compound, symmetry, case, theory, remark, result, observed
zinc-blende GeC, -, -, HSE06 hybrid DFT, -, calculated max. energy gap near EF 2.407 eV; calculated highest occupied to lowest unoccupied eigenvalue gap 2.407 eV, -
monoclinic ZrO₂, -, "Ta on the Zr site (TaZr), 25% Ta", HSE06 hybrid DFT, -, calculated max. energy gap near EF 3.898 eV; calculated highest occupied to lowest unoccupied eigenvalue gap 0.603 eV; net magnetic moment of the simulation cell (spin only) 1 μB; largest local spin magnetic moment μ_spin 0.306 μB, "undoped ZrO2 (monoclinic, P21/c): band gap = 5.83 eV (direct)"
trigonal Mo2 S3 Se5 W2, P3m1, "Cr on the Mo site (CrMo) (site 1 of 2), 1 in 6", PBE+D3(BJ), doubtful, calculated max. energy gap near EF 0.263 eV; calculated highest occupied to lowest unoccupied eigenvalue gap 0.263 eV, -
Mg3GaAlO6, R3m, -, r2SCAN meta-GGA, -, calculated max. energy gap near EF 3.784 eV; calculated highest occupied to lowest unoccupied eigenvalue gap 3.784 eV, -
trigonal C6 Pb1 Si5, P3m1, "Al on the Si site (AlSi) (site 3 of 5), 1 in 15", B3LYP, "doubtful: the moment doesn't fit the electron count, so bands are partly filled on this k-mesh", calculated max. energy gap near EF 0.945 eV; calculated highest occupied to lowest unoccupied eigenvalue gap 0.000 eV; net magnetic moment of the simulation cell (spin only) 0.555 μB; largest local spin magnetic moment μ_spin 0.063 μB, -
trigonal Mo1 Se2 Te2 W1, P3m1, "neutral Te on the Se site (TeSe) (site 1 of 4), 48-atom cell", HSE06@PBE, -, calculated max. energy gap near EF 0.714 eV; calculated highest occupied to lowest unoccupied eigenvalue gap 0.714 eV, -
3R-MoSe₂, R3m, -, DFT-LDA, -, calculated max. energy gap near EF 0.805 eV; calculated highest occupied to lowest unoccupied eigenvalue gap 0.805 eV, "MoSe2 (3-layer polytype, R3m): optical gap = 1.51 eV (nanostructure, 2 layers, photoluminescence)"
orthorhombic hafnium zirconium oxide (Hf₃ZrO₈), Pmm2, -, HSE06@PBE, -, calculated max. energy gap near EF 6.418 eV; calculated highest occupied to lowest unoccupied eigenvalue gap 6.418 eV, -
Mo4S5Se3, P3m1, "neutral Se vacancy (site 1 of 3), 36-atom cell", HSE06@PBE, -, calculated max. energy gap near EF 0.841 eV; calculated highest occupied to lowest unoccupied eigenvalue gap 0.841 eV, -
Mo1 S1 Se1, -, "Cl on the Se site (ClSe) in a sheet, 12.5% Cl", HSE06 hybrid DFT, doubtful, calculated max. energy gap near EF 0.908 eV, -
monoclinic Mo2 S3 Se3 W1, Cm, -, GFN1-xTB (tight binding), doubtful: it relaxed to a cell whose proportions differ from the given one's by over 8%, calculated max. energy gap near EF 1.210 eV; calculated highest occupied to lowest unoccupied eigenvalue gap 1.210 eV, -
tetragonal lithium silver niobium sulfide (Li₂AgNbS₄), P4̄2m, "Br on the S site (BrS), 25% Br", DFT-LDA, -, calculated max. energy gap near EF 1.581 eV; calculated highest occupied to lowest unoccupied eigenvalue gap 0.000 eV, -
orthorhombic Ge7 Si1, Amm2, "neutral Si vacancy defect (VSi), 32-atom cell", LAK, -, calculated max. energy gap near EF 0.288 eV; calculated highest occupied to lowest unoccupied eigenvalue gap 0.000 eV, -
monoclinic indium aluminum phosphide (In₃Al₅P₈), Cm, -, r2SCAN meta-GGA, -, calculated max. energy gap near EF 1.797 eV; calculated highest occupied to lowest unoccupied eigenvalue gap 1.797 eV, -
orthorhombic B4 S7 Sr1, Pmn2₁, "Ba on the Sr site (BaSr), 1 in 4", HSE06 hybrid DFT, -, calculated max. energy gap near EF 3.722 eV; calculated highest occupied to lowest unoccupied eigenvalue gap 3.722 eV, -
MgGeO3, Cm, "Ga substituting for Ge (6-fold site), 25% Ga", PBE+D3(BJ), doubtful, calculated max. energy gap near EF 1.617 eV, "undoped MgGeO3 (Pbca): optical gap = 5.68 eV (polycrystal, 295 K, diffuse reflectance)"
demicheleite-(Cl) (BiSCl), -, "neutral S on the Cl site (SCl), 24-atom cell", DFT-LDA, -, calculated max. energy gap near EF 1.301 eV; calculated highest occupied to lowest unoccupied eigenvalue gap 0.000 eV, "undoped BiSCl (SbSI type, Pnma): band gap = 1.89 eV"
Ga2O3, Ia-3, "H substituting for O, 1 in 24", r2SCAN+rVV10, -, calculated max. energy gap near EF 3.323 eV; calculated highest occupied to lowest unoccupied eigenvalue gap 0.000 eV, undoped Ga2O3 (phase not stated): band gap = 4.6 eV (probably optical gap)
K4NaCl5, C2/m, -, r2SCAN meta-GGA, -, calculated max. energy gap near EF 5.881 eV; calculated highest occupied to lowest unoccupied eigenvalue gap 5.881 eV, -
tetragonal Ge1 O4 Zr1, P4/nbm, -, PBEsol0, -, calculated max. energy gap near EF 6.113 eV; calculated highest occupied to lowest unoccupied eigenvalue gap 6.113 eV, -
monoclinic Ge1 O6 Si2, C2, "Ga on the Si site (GaSi), 1 in 8", HSE06 hybrid DFT, -, calculated max. energy gap near EF 5.339 eV; calculated highest occupied to lowest unoccupied eigenvalue gap 0.350 eV; net magnetic moment of the simulation cell (spin only) 1 μB; largest local spin magnetic moment μ_spin 0.242 μB, -
trigonal As2 Ga3 P1, P3m1, -, HSE06 hybrid DFT, -, calculated max. energy gap near EF 1.724 eV; calculated highest occupied to lowest unoccupied eigenvalue gap 1.724 eV, -
trigonal Cd3 Se1 Te2, P31m, "As on the Te site (AsTe) (site 1 of 2), 25% As", r2SCAN+D3(BJ), -, calculated max. energy gap near EF 0.776 eV; calculated highest occupied to lowest unoccupied eigenvalue gap 0.000 eV, -
monoclinic S1 Se1 W1, Pm, -, rev-vdW-DF2, -, calculated max. energy gap near EF 0.888 eV; calculated highest occupied to lowest unoccupied eigenvalue gap 0.888 eV, "S1 Se1 W1 (P3m1): optical gap = 1.84 eV (film, 1 layer, photoluminescence band centre)"
6H-SiC, P63mc, -, PBE0, -, calculated max. energy gap near EF 3.699 eV; calculated highest occupied to lowest unoccupied eigenvalue gap 3.699 eV, "band gap = 3.02 eV (6H, 298 K)"
tetragonal Ba1 Hf1 O2 S1, P4mm, "neutral O vacancy defect (VO), 30-atom cell", DFT (PBEsol), -, calculated max. energy gap near EF 2.428 eV; calculated highest occupied to lowest unoccupied eigenvalue gap 0.319 eV, -
monoclinic zirconium titanium oxide (ZrTi₃O₈), P2, -, r2SCAN meta-GGA, -, calculated max. energy gap near EF 3.172 eV; calculated highest occupied to lowest unoccupied eigenvalue gap 3.172 eV, -
monoclinic Ge1 N8 Si5, Pm, "O on the N site (ON) (site 6 of 8), 1 in 24", PBE+D3(BJ), -, calculated max. energy gap near EF 3.579 eV; calculated highest occupied to lowest unoccupied eigenvalue gap 0.000 eV, -
orthorhombic niobium oxide (Nb₂O₅), Pmmn, "Cl on the O site (ClO) (next to 3 Nb), 5% Cl", DFT (PBEsol), -, calculated max. energy gap near EF 2.032 eV; calculated highest occupied to lowest unoccupied eigenvalue gap 0.000 eV, undoped Nb2O5 (amorphous): band gap = 3.4 eV
Li4NI, R-3m, "neutral H interstitial, 24-atom cell", HSE03, doubtful, calculated max. energy gap near EF 2.274 eV; net magnetic moment of the simulation cell (spin only) 0.000 μB; largest local spin magnetic moment μ_spin 0.000 μB, -
rhombohedral Al2 As1 P1, R3m, "Pb on the Al site (PbAl) (next to 1 As and 3 P), under -1.2% of biaxial strain in the (0001) plane ({111} on the underlying cubic axes), 1 in 14", DFT (PBEsol), -, calculated max. energy gap near EF 0.791 eV; calculated highest occupied to lowest unoccupied eigenvalue gap 0.000 eV, -
rhombohedral Cd1 Hg1 S1 Te1, R3m, "neutral Cd interstitial (Cdᵢ), 28-atom cell", PBE0, -, calculated max. energy gap near EF 1.749 eV; calculated highest occupied to lowest unoccupied eigenvalue gap 1.749 eV, -